Calculated properties

We ran DFT-r2SCAN on the Mg-Nb-Pd compound Mg2NbPd3 in P4/mmm, No. 123 ((100) biaxial strain, ε = -1%) and found that its volume per atom is 16 Å3/atom.
We ran SevenNet-l3i5 (machine-learned potential) on cadmium zinc telluride (CdZn3Te4) in R3m, No. 160 and found that its volume per atom is 31 Å3/atom.
When ZnInNO in Pmc21, No. 26 is calculated with DFT-PBEsol, the volume per atom is 14 Å3/atom.
We ran PET-OMat-S (machine-learned potential) on strontium cadmium silicide (SrCdSi) in P63/mmc, No. 194 and found that its volume per atom is 27 Å3/atom.
When Hf2Ta2CN2 in Imm2, No. 44 is calculated with DFT (LDA), the volume per atom is 12 Å3/atom.
We ran DFT (LDA) on potassium (K) in Im-3m, No. 229 ((001) biaxial strain, ε = +2%) and found that its volume per atom is 59 Å3/atom. Experimentally, unstrained K (Im-3m) has a volume of 75.62 Å³/atom (diffraction).
When fcc aluminum (-3.6% axial strain in the [111] direction) is calculated with WC (remark: doubtful: the k-mesh, or the interpolation on it, may be too coarse), the volume per atom is 16 Å3/atom. Experiment gives unstrained Al (Fm-3m) a volume of 16.60 Å³/atom (diffraction).
When CdSnSeO6 in P312, No. 149 is calculated with DFT-r2SCAN, the volume per atom is 12 Å3/atom.
When the Zr-Ti-Li-In compound ZrTiLiIn in P4mm, No. 99 is calculated with MACE-MPA-0 (machine-learned potential), the volume per atom is 19 Å3/atom.
We ran DFT-PBEsol on YScCu2O2Te2 in P4mm, No. 99 and found that its volume per atom is 17 Å3/atom.
When the Ta-Mn-Fe-Ru compound Ta2MnFeRu4 in I4/mmm, No. 139 is calculated with DFT-PBEsol, the volume per atom is 14 Å3/atom.
We ran DFT-r2SCAN on Ga4PAs3 in Pmm2, No. 25 and found that its volume per atom is 22 Å3/atom.
We ran DFT-PBEsol on the Ta-Ti-Ir-Rh compound Ta2Ti2Ir3Rh in Fmmm, No. 69 and found that its volume per atom is 15 Å3/atom.
We ran DFT-r2SCAN on MoPt in Pmma (+0.5% uniaxial strain along [001]) and found that its volume per atom is 15 Å3/atom.
When La2Ru2GeSi in P4mm, No. 99 (under 4 GPa pressure) is calculated with MS-PBEl, the volume per atom is 21 Å3/atom.
We ran DFT-PBEsol on the Nb-Ru-Al compound Nb2RuAl3 in P63/mmc, No. 194 and found that its volume per atom is 15 Å3/atom.